1. LaRu$_{2}$Si$_{2}$ (space group I4/mmm), (101) surface, 7.8 Å film: DFT (PBE) D(E) averaged from about 0.2 eV below to about 0.2 eV above E$_{F}$ 0.796 states/eV per atom
2. GeSi$_{7}$ (space group R3), point defect As$_{Ge}$, 1 in 4: r2SCAN meta-GGA D(E) averaged from about 0.4 eV below to about 0.4 eV above E$_{F}$ 0.152 states/eV per atom
3. Cd2P3Cl (space group C2/c): PET-OMat-S (machine-learned potential) mean atomic volume 23.3 A^3/atom; vs experimental value: Cd2P3Cl (Cc): volume 22.13 Å³/atom (diffraction)
4. NbSSe (space group P6$_{3}$mc), nanosheet, 4 layers: PBE+D3(BJ) D(E) averaged from about 0.2 eV below to about 0.2 eV above E$_{F}$ 0.901 states/eV per atom
5. PtRh (space group R$\bar{3}$m): DFT (PBEsol) unit cell dimension a 2.732 Å, unit-cell parameter c 13.31 Å, ρ$_{calc}$ 17.25 g/cm^3, nearest-neighbor distance averaged over all atoms 2.722 Å, closest atom–atom distance 2.722 Å
6. YCuAs2 (space group P4/nmm), (100) surface, 7.7 Å film: DFT (PBE) vacuum work function 3.87 eV
7. Ag$_{2}$AlAs$_{2}$GaI$_{2}$ (space group C2), (100) surface, 12.3 Å film: DFT (PBEsol) VBM depth below vacuum 5.05 eV
8. NiCuAl2 (space group P4/mmm): DFT-LDA D(E) averaged from about 0.4 eV below to about 0.4 eV above E$_{F}$ 0.225 states/eV per atom